Q: What does OFR2 give for rhombohedral CuGeAsSe in R3m?
A: The density of electronic states g(E) within roughly 0.2 eV on either side of the Fermi level is 0.160 states/eV per atom and the average Fermi velocity is 3.987 10⁵ m/s.

Q: What does DFT-PBEsol give for monoclinic Pd₅S₅O₃ in Cm (fixed Ni₅S₅O₃ cell)?
A: The calculated energy gap is 0.0 eV.

Task: estimate the SCC-DFTB+LJ (tight binding) result for C16H20S2 in P-1 (at 2 GPa).
Answer: calculated energy gap 2.5 eV

Q: What does DFT-PBEsol give for monoclinic Hf₂CoGe in P2₁/m (remark: without LO-TO splitting)?
A: The top zone-centre optical mode is 243 cm-1.

Task: estimate the PBEsol+DMFT result for tetragonal RuAu₇ in I4/mmm.
Answer: maximum PM-phase persistent d-shell moment 0.814 μB, maximum instantaneous local moment of a d shell 1.693 μB and quasiparticle mass enhancement 1.445

Task: estimate the SevenNet-l3i5 (machine-learned potential) result for tetragonal Fe₅IrSi₂ in P4̄m2.
Answer: ΔE_f -0.4 eV atom⁻¹

Task: estimate the DFT-HSE06 result for monoclinic NaH₃NBr in P2₁.
Answer: calculated direct band gap 5.350 eV

Task: estimate the DFT-PBEsol result for trigonal Li₂ZrF₆.
Answer: shear modulus (VRH average) 36.75 GPa, Hill Young's modulus E_H 91.52 GPa, single-crystal elastic constant C11 97.76 GPa, single-crystal elastic constant C12 30.27 GPa and single-crystal elastic constant C13 43.07 GPa

Task: estimate the PET-MAD-S 1.6+D3(BJ) (machine-learned potential) result for rhombohedral Na₂PdBr₆ in R3̄.
Answer: lowest optical phonon frequency at Γ (imaginary shown as negative) 41.41 cm-1

Q: What does DFT-HSE06 give for monoclinic Pd₅AuC₂ in C2 (fixed NiPd₅C₂ cell)?
A: The density of electronic states g(E) within roughly 0.2 eV on either side of the Fermi level is 0.241 states/eV per atom.

Task: estimate the DFT-r2SCAN result for hexagonal YPd₂Al₃ in P6/mmm.
Answer: a 5.361 Å, lattice parameter c 4.205 Å, mass density 6.072 g/cm^3 and ⟨d_NN⟩ 2.691 Å

Task: estimate the TPSS result for Cu5SnSi in P4/mmm (remark: doubtful: it includes the strain energy of another functional's geometry).
Answer: ΔE_f 0.0 eV atom⁻¹

Task: estimate the HSE12 result for hexagonal BaCo₂Si in P6₃/mmc ((0001)-plane biaxial strain: -1.2%).
Answer: density of electronic states g(E) within roughly 0.2 eV on either side of the Fermi level 0.248 states/eV per atom, spin polarisation of the electronic states near the Fermi level -10.74 % and maximum atom-resolved spin moment 1.969 μB

Task: estimate the DFT-r2SCAN result for rhombohedral SnB₂ZrO₆ in R3̄.
Answer: harmonic average of the effective mass of holes over crystal directions 1.357 m_0

Task: estimate the DFT-PBEsol result for SrZnBiH in P3m1 (remark: without LO-TO splitting).
Answer: top zone-centre optical mode 1255 cm-1

Q: What does optB88-vdW give for orthorhombic Au₇Cu₂In₂ in Immm?
A: The density of electronic states g(E) within roughly 0.4 eV on either side of the Fermi level is 0.305 states/eV per atom.

Q: What does DFT (LDA) give for tetragonal CaAgBi₂ in P4/nmm?
A: The ΔE_f is -0.5 eV atom⁻¹.

Q: What does vdW-DF-C09 give for MgAl2ZrO6 in P-3m1?
A: The calculated energy gap is 1.6 eV.

Task: estimate the HSE06+D3 result for monoclinic FeNb₂S₆ in Cm (+1.6% strain along [010], no Poisson relaxation).
Answer: ⟨d_NN⟩ 2.331 Å, minimum first-shell coordination distance d_min of Fe 2.299 Å and distance from iron to the furthest atom in its first coordination sphere 2.313 Å

Q: What does DFT-PBEsol give for tetragonal Ba₂AgAu₄Sb₃ in P4̄m2?
A: The calculated energy gap is 0.0 eV.

Q: What does HSE12s give for Mg2Sc6O in Fm-3m (-4.5% biaxial strain in the (110) plane)?
A: The density of electronic states g(E) within roughly 0.2 eV on either side of the Fermi level is 0.741 states/eV per atom, the energy relative to the unstrained structure is 44.27 meV atom⁻¹ and the mean biaxial stress (tension positive) is -7.944 GPa.

Task: estimate the DFT (LDA) result for orthorhombic B₄N₃P in Amm2.
Answer: calculated energy gap 0.3 eV

Task: estimate the PET-MAD-S 1.6 (machine-learned potential) result for orthorhombic Ti₅Cd₃ in Cmmm.
Answer: shear modulus (VRH average) 42.72 GPa, Hill Young's modulus E_H 112.3 GPa, Hill-averaged Poisson ratio 0.314, longitudinal acoustic velocity (polycrystalline average) 4.877 km/s, polycrystalline transverse sound velocity 2.539 km/s and elastic Debye temperature θ_D 322.4 K

Q: What does DFT-PBEsol give for HfZr7C4O in R3m?
A: The ΔE_f is -1.1 eV atom⁻¹.

Q: What does MACE-MPA-0 (machine-learned potential) give for CoCu4 in P42/m?
A: The lowest optical phonon frequency at Γ (imaginary shown as negative) is 113.9 cm-1.

Task: estimate the PET-OMat-S+D3(BJ) (machine-learned potential) result for monoclinic C₆H₂F₄ in P2₁/c (at 4 GPa).
Answer: volume 9 Å³/atom
In the lab, C6H2F4 (P21/c) at ambient pressure shows a volume of 11.81 Å³/atom (173 K, diffraction).

Q: What does DFT-PBEsol give for cubic NpCo₂ in Fd3̄m ((001)-plane biaxial strain: +0.75%) (remark: doubtful)?
A: The spin polarisation of the electronic states near the Fermi level is 59.38 %.

Task: estimate the vdW-DF3-opt1 result for orthorhombic In₇Ge₅ in Pmm2 (remark: doubtful: it includes the strain energy of another functional's geometry).
Answer: ΔE_f 0.1 eV atom⁻¹

Task: estimate the r2SCAN+SOC result for MgCu2-type ZrFe₂.
Answer: density of electronic states g(E) within roughly 0.2 eV on either side of the Fermi level 0.588 states/eV per atom, maximum atom-resolved spin moment 2.445 μB and largest absolute orbital contribution to an atom's magnetic moment 0.039 μB
Measurements on it find an ordered moment of 1.56 μB (MgCu2 type, for Fe).

Task: estimate the DFT-HSE06 result for tetragonal Tl₂PBi in I4̄2d (applied [001]–[110] shear of +4.5%).
Answer: density of electronic states g(E) within roughly 0.2 eV on either side of the Fermi level 0.052 states/eV per atom

Q: What does SevenNet-0 (machine-learned potential) give for cubic Sr₂TiSnO₆ in Fm3̄m?
A: The ΔE_f is -2.7 eV atom⁻¹.

Task: estimate the DFT-r2SCAN result for rhombohedral Hf₅ZrO₃ in R3.
Answer: bulk modulus K 185 GPa